First-principles data

compound & symmetry & case & theory & remark & result & experimental value \\
\hline
orthorhombic strontium gadolinium silver germanide (SrGdAgGe$_{3}$) & Fddd & - & PBE+U & - & lattice constant a 8.697 Å; cell length b 14.99 Å; unit cell dimension c 17.53 Å & - \\
tetragonal ordered ZnS$_{0.4}$Se$_{0.4}$Te$_{0.2}$ & I$\bar{4}$m2 & - & PBE & - & lattice constant a 4.050 Å; unit cell dimension c 28.38 Å; calculated density 4.828 g/cm^3; mean distance to the closest neighbouring atom 2.453 Å & - \\
orthorhombic Mn-Fe-Sn compound Mn$_{5}$FeSn$_{2}$ & Amm2 & - & PET-OMat-S (machine-learned potential) & - & atomic volume 13 Å3/atom & - \\
Zr3Si3N8 & R3 & on the lattice of Ge3Si3N8 & LDA & - & harmonic average of the effective mass of holes over crystal directions 2.167 m_e & - \\
HfZrTi2N4 & Pmmm & +2.4% biaxial strain in the (100) plane & PBEsol & - & longest Hf bond length in the first coordination shell 2.244 Å; perpendicular strain ε$_{⊥}$ along the (100) normal -1.423 % & - \\
CdLa$_{2}$MoO$_{6}$ & R$\bar{3}$ & - & PBEsol & - & atomic volume 14 Å3/atom & - \\
trigonal titanium tungsten niobium sulfide (TiW$_{2}$NbS$_{8}$) & P3m1 & biaxial ε$_{∥}$ = -2%, (0001) plane & PBE & - & density of states within about 0.4 eV of the Fermi energy 0.285 states/eV per atom & - \\
tetragonal Th-Cu-Sn compound ThCu$_{2}$Sn$_{2}$ & P4/nmm & biaxial ε$_{∥}$ = -1%, (001) plane & PBEsol & - & atomic volume 20 Å3/atom & - \\
SnZrGe2Si2N8 & Pm & -1.5% biaxial strain in the (010) plane & PBE & - & E$_{strain}$ 5.668 meV/atom; mean in-plane stress (negative in compression) -4.504 GPa & - \\
cubic Ni-Pd compound Ni$_{3}$Pd & Fm$\bar{3}$m & - & r2SCAN & - & density of states within about 0.2 eV of the Fermi energy 1.023 states/eV per atom; ⟨v$_{F}$⟩ 3.499 10⁵ m/s; DOS spin polarization near E$_{F}$ -74.62 %; maximum local spin moment 0.791 μB & - \\
fct CoPt & - & - & PBEsol & - & total magnetic moment per atom 1.1 μ_B/atom & net moment 1.2 μB/atom \\
Na3CaBiSe4 & P-43m & - & PBEsol & - & direction-averaged optical dielectric constant 5.593; mean long-wavelength refractive index 2.365; birefringence Δn (n$_{e}$ − n$_{o}$) 0.000 & - \\
ramsdellite MnO$_{2}$ & - & biaxial ε$_{∥}$ = -1.5%, (001) plane & PBE & - & calculated minimum direct band gap 0.806 eV & unstrained MnO2 (pyrolusite, P42/mnm): band gap 0.25 eV \\
hexagonal Mo-Al compound MoAl$_{5}$ & P6$_{3}$22 & ε_[0001] = -2%, uniaxial & PET-OMat-S (machine-learned potential) & - & atomic volume 15 Å3/atom & unstrained MoAl5 (P6322): volume 15.43 Å³/atom (diffraction) \\
rhombohedral ordered Ga$_{0.25}$Al$_{0.75}$P$_{0.25}$As$_{0.75}$ & R3m & biaxial ε$_{∥}$ = +1%, (0001) plane & PBE & - & atomic volume 23 Å3/atom & - \\
defect chalcopyrite CdAl$_{2}$S$_{4}$ & - & 2 GPa & PBEsol & doubtful & harmonic average of the effective mass of holes over crystal directions 0.572 m_e & - \\
rhombohedral ordered HgS$_{0.8}$Se$_{0.2}$ & R3m & - & Stillinger-Weber (force field) & - & atomic volume 26 Å3/atom & - \\
rhombohedral indium oxide (In$_{2}$O$_{3}$) & R$\bar{3}$ & - & SevenNet-0 (machine-learned potential) & - & elastic constant C$_{44}$ 38.25 GPa; Poisson's ratio (Voigt–Reuss–Hill average) 0.311; v$_{L}$ (polycrystal) 5.297 km/s; speed of sound (shear waves, polycrystal) 2.774 km/s; θ$_{D}$ from the mean sound velocity 382.6 K & - \\
MgBeS4 & P21/c & - & PBE & - & ΔE$_{f}$ -0.6 eV per atom & - \\
orthorhombic WCrSiN & Pmm2 & - & revPBE & - & total magnetic moment per atom 0.3 μ_B/atom & - \\
B1 InAs & - & biaxial ε$_{∥}$ = +1.6%, (111) plane & LDA & - & density of states within about 0.2 eV of the Fermi energy 0.534 states/eV per atom; ⟨v$_{F}$⟩ 8.833 10⁵ m/s; E$_{strain}$ 3.627 meV/atom; mean in-plane stress (negative in compression) 1.569 GPa & - \\
rhombohedral PdCoOSe & R3m & - & r2SCAN & doubtful: it includes the strain energy of another functional's geometry & ΔE$_{f}$ -0.4 eV per atom & - \\
cubic vanadium cobalt carbide (V$_{4}$Co$_{2}$C) & Fd$\bar{3}$m & - & PBE & - & lattice constant a 10.87 Å & - \\
rhombohedral zinc titanium hydride (ZnTiH$_{6}$) & R$\bar{3}$m & 20 GPa & PBEsol & - & atomic volume 5 Å3/atom & - \\
tetragonal Ni-Cu compound Ni$_{3}$Cu & I4/mmm & - & PBEsol & - & total magnetic moment per atom 0.4 μ_B/atom & - \\
tetragonal ordered SrHf$_{0.5}$Zr$_{0.5}$O$_{3}$ & P4/mbm & - & MACE-MPA-0 (machine-learned potential) & - & atomic volume 14 Å3/atom & - \\
trigonal ordered SnS$_{1.5}$Se$_{0.5}$ & P3m1 & - & PBE+D3(BJ) & - & lattice constant a 3.711 Å; unit cell dimension c 11.73 Å; calculated density 4.897 g/cm^3; mean distance to the closest neighbouring atom 2.613 Å; minimum distance from Se to its nearest neighbors 2.691 Å; longest Se bond length in the first coordination shell 2.691 Å & - \\
trigonal lead zirconium nitride (PbZrN$_{2}$) & P3m1 & 3 GPa & PBE+D3(BJ) & - & volume change -5.947 % & - \\
SnF2 & P42/mnm & - & PET-OMat-S (machine-learned potential) & - & atomic volume 20 Å3/atom & SnF2 (P212121): volume 18.11 Å³/atom (diffraction) \\
ReB2-type WB$_{2}$ & P6$_{3}$/mmc & - & PBEsol & - & atomic volume 9 Å3/atom & WB2 (P6/mmm): volume 8.03 Å³/atom (diffraction) \\
orthorhombic Fe-Mn-Pt-Ni compound Fe$_{3}$MnPt$_{3}$Ni$_{5}$ & Pmmm & - & WC & - & density of states within about 0.4 eV of the Fermi energy 0.942 states/eV per atom; DOS spin polarization near E$_{F}$ -43.61 %; maximum local spin moment 3.310 μB & - \\
orthorhombic GaAlNSb & Pmm2 & - & PBE & - & density of states within about 0.2 eV of the Fermi energy 0.318 states/eV per atom; ⟨v$_{F}$⟩ 7.411 10⁵ m/s & - \\